trigonal WMoSeTe<sub>3</sub> (P3m1) was studied in rev-vdW-DF2, where its lattice constant a equals 3.487 Å and its lattice constant c equals 13.83 Å.

Cl<sub>S</sub> in trigonal MoSSe (P-3m1) (1 of 8 replaced) was studied in PBE+D3(BJ), where its lattice constant a equals 3.210 Å, its lattice constant c equals 12.42 Å, its mean distance from the doped site to its 3 nearest neighbours equals 2.490 Å and its change in volume per atom equals -0.176 %.

monoclinic KAg<sub>3</sub>Se<sub>2</sub> (C2/m) was studied in PBE, where its lattice constant a equals 16.69 Å, its lattice constant b equals 4.423 Å, its lattice constant c equals 8.939 Å, its density equals 5.797 g/cm³, its mean distance to the nearest neighbour equals 2.769 Å and its β of the conventional cell equals 115.3 °. When it is measured, a = 16.61, b = 4.384, c = 8.759 Å (crystal structure determination, on the paper's own axes).

Within r2SCAN, Cd<sub>Al</sub> in rhombohedral LuAlO<sub>3</sub> (R3c) (12.5% Cd doping) is found to have a lattice constant a of 5.291 Å, a lattice constant c of 13.13 Å, a mean distance from the doped site to its 6 nearest neighbours of 2.168 Å and a change in volume per atom of 6.303 %.

Si<sub>Ge</sub> (site 1 of 2) in tetragonal HfZrGe<sub>2</sub>O<sub>8</sub> (I-4) (1 of 4 replaced) was studied in PBE, where its lattice constant a equals 4.867 Å, its lattice constant c equals 10.63 Å, its mean distance from the doped site to its 4 nearest neighbours equals 1.681 Å and its change in volume per atom equals -1.520 %.

Within r2SCAN, orthorhombic La<sub>3</sub>In<sub>8</sub>Pb (Pmmm) is found to have a lattice constant a of 4.773 Å, a lattice constant b of 4.827 Å and a lattice constant c of 14.30 Å.

Within PBEsol, Se substituting for S (next to 2 Hg and 2 Mn) in MnHg2S3 (I-4m2) (1 in 12) is found to have a lattice constant a of 4.046 Å, a lattice constant c of 17.26 Å, a mean distance from the doped site to its 4 nearest neighbours of 2.553 Å and a change in volume per atom of 1.177 %.

Within PBE, Na substituting for Hf in TiHfCN (R3m) (1 in 7) is found to have a lattice constant a of 3.150 Å, a lattice constant c of 15.46 Å, a mean distance from the doped site to its 6 nearest neighbours of 2.350 Å and a change in volume per atom of -0.052 %.

Within PBE, Sr2HfZrO6 (P4/mbm) is found to have a lattice constant a of 5.797 Å and a lattice constant c of 8.365 Å.

Sn<sub>Bi</sub> (3-fold site) in alpha-Bi<sub>2</sub>Pd (C2/m) (4.17% Sn doping) was studied in r2SCAN, where its lattice constant a equals 12.82 Å, its lattice constant b equals 4.302 Å, its lattice constant c equals 5.708 Å, its mean distance from the doped site to its 3 nearest neighbours equals 2.813 Å and its change in volume per atom equals -0.607 %.

Within PBE+D3(BJ), Pb<sub>Bi</sub> (site 3 of 5) in trigonal Bi<sub>5</sub>SbSe<sub>6</sub> (P3m1) (1 of 15 replaced) is found to have a lattice constant a of 4.163 Å, a lattice constant c of 22.84 Å, a mean distance from the doped site to its 6 nearest neighbours of 3.051 Å and a change in volume per atom of -0.181 %.

monoclinic ordered GaP<sub>0.8</sub>As<sub>0.2</sub> (Cm) was studied in PBE, where its lattice constant a equals 13.03 Å, its lattice constant b equals 3.929 Å, its lattice constant c equals 9.621 Å, its density equals 4.243 g/cm³, its mean distance to the nearest neighbour equals 2.393 Å and its β of the conventional cell equals 119.5 °.

Within r2SCAN, Ga<sub>Hg</sub> in trigonal MgCdHgS<sub>3</sub> (P3m1) (1 of 4 replaced) is found to have a lattice constant a of 4.125 Å, a lattice constant c of 9.975 Å, a mean distance from the doped site to its 4 nearest neighbours of 2.313 Å and a change in volume per atom of -0.835 %.

Within PBEsol, rhombohedral ordered CdSe<sub>0.5</sub>Te<sub>0.5</sub> (R3m) is found to have a lattice constant a of 4.450 Å and a lattice constant c of 21.80 Å.

zinc-blende InSb (F-43m) was studied in PBE, where its lattice constant a equals 6.637 Å, its density equals 5.375 g/cm³, its mean distance to the nearest neighbour equals 2.874 Å and its mean distance from Sb to its 4 nearest neighbours equals 2.874 Å. As measured, InSb (F-43m) has a = 6.479 Å (zincblende) and a density of 5.775 g/cm³ (298 K).

Within PBEsol, monoclinic Zr<sub>3</sub>Ti<sub>4</sub>N<sub>7</sub> (C2/m) is found to have a lattice constant a of 10.25 Å, a lattice constant b of 3.088 Å and a lattice constant c of 9.286 Å.

Within r2SCAN, Hf<sub>Y</sub> in AlB2-type YB<sub>2</sub> (1 of 8 replaced) is found to have a lattice constant a of 3.281 Å, a lattice constant c of 3.807 Å, a mean distance from the doped site to its 12 nearest neighbours of 2.628 Å and a change in volume per atom of -2.620 %.

InGa4Al2Sb7 (P1) was studied in PBE, where its lattice constant a equals 4.441 Å, its lattice constant b equals 7.679 Å and its lattice constant c equals 13.31 Å.

Within PBEsol, H<sub>F</sub> in rutile-type VF<sub>2</sub> (+0.5% biaxial strain in the (001) plane, 1/16 doping) is found to have a lattice constant a of 4.756 Å, a lattice constant c of 3.190 Å, a mean distance from the doped site to its 3 nearest neighbours of 1.933 Å and a change in volume per atom of -1.243 %.

tetragonal ordered PbS<sub>0.8</sub>Te<sub>0.2</sub> (I4/m) was studied in PBEsol, where its lattice constant a equals 9.491 Å and its lattice constant c equals 6.043 Å.

orthorhombic Fe<sub>2</sub>Co<sub>3</sub>MnNi<sub>2</sub> (Pmmm) was studied in PBEsol, where its lattice constant a equals 3.373 Å, its lattice constant b equals 3.564 Å, its lattice constant c equals 7.212 Å, its density equals 8.826 g/cm³, its mean distance to the nearest neighbour equals 2.432 Å and its mean distance from Mn to its 12 nearest neighbours equals 2.515 Å.

Hg<sub>B</sub> in w-BN (1 of 18 replaced) was studied in PBEsol, where its lattice constant a equals 2.603 Å, its lattice constant c equals 4.330 Å, its mean distance from the doped site to its 4 nearest neighbours equals 1.997 Å and its change in volume per atom equals 7.977 %.

Within LDA, hexagonal TiS (P-6m2) is found to have a lattice constant a of 3.199 Å, a lattice constant c of 3.164 Å, a density of 4.733 g/cm³, a mean distance to the nearest neighbour of 2.432 Å and a shortest distance between two atoms of 2.432 Å. Experimentally, it has a = 3.287, c = 3.21 Å (powder). Experimentally, TiS (P63/mmc) has a density of 4.46 g/cm³.

Within PBE, wurtzite ZnSe is found to have a lattice constant a of 4.043 Å and a lattice constant c of 6.640 Å. Experimentally, it has a = 4.003, c = 6.54 Å (wurtzite).

tetragonal RuNiGaAl (P4mm) was studied in PBEsol, where its lattice constant a equals 2.989 Å, its lattice constant c equals 5.670 Å, its density equals 8.408 g/cm³, its mean distance to the nearest neighbour equals 2.537 Å and its shortest distance between two atoms equals 2.526 Å.

Within LDA, ε-Cu3Sn (Pmmn) is found to have a lattice constant a of 4.208 Å, a lattice constant b of 5.386 Å, a lattice constant c of 4.734 Å, a density of 9.574 g/cm³, a mean distance to the nearest neighbour of 2.566 Å and a shortest distance between two atoms of 2.533 Å. In experiments on it, a = 4.32, b = 5.49, c = 4.74 Å (diffraction, on the paper's own axes) and the density is 8.9 g/cm³ (orthorhombic Cu3Ti type).

BiSbSe2Te (R3m) was studied in PBE+D3(BJ), where its lattice constant a equals 4.161 Å, its lattice constant c equals 28.82 Å, its density equals 7.105 g/cm³, its mean distance to the nearest neighbour equals 2.939 Å and its mean spacing of the layers equals 9.606 Å. In the lab, BiSbSe2Te (R3m) shows a = 4.16, c = 29.41 Å (powder XRD of crushed crystals).

Within r2SCAN, Mn<sub>Fe</sub> in epsilon-FeSi (25% Mn doping) (remark: doubtful: the cells may be in different spin or electronic states, so their differences needn't come from the stated change) is found to have a lattice constant a of 4.466 Å, a mean distance from the doped site to its 13 nearest neighbours of 2.558 Å and a change in volume per atom of 4.213 %.

orthorhombic MgSeO<sub>4</sub> (Cmcm) was studied in PBE, where its lattice constant a equals 5.497 Å, its lattice constant b equals 8.342 Å and its lattice constant c equals 6.681 Å.

orthorhombic Si<sub>2</sub>P<sub>2</sub>S (Cmc2<sub>1</sub>) was studied in PBEsol, where its lattice constant a equals 10.59 Å, its lattice constant b equals 6.263 Å and its lattice constant c equals 5.902 Å.

Within PBEsol, Si<sub>Ga</sub> in tetragonal InGa<sub>2</sub>N<sub>3</sub> (I-4m2) (biaxially strained by +2% in the ordered crystal's own (001) plane, 1 out of 10) is found to have a lattice constant a of 3.348 Å, a lattice constant c of 13.70 Å, a mean distance from the doped site to its 4 nearest neighbours of 1.800 Å and a change in volume per atom of -0.281 %.

Within PBEsol, tetragonal NiAl<sub>2</sub> (I4/mmm) is found to have a lattice constant a of 3.145 Å and a lattice constant c of 7.973 Å.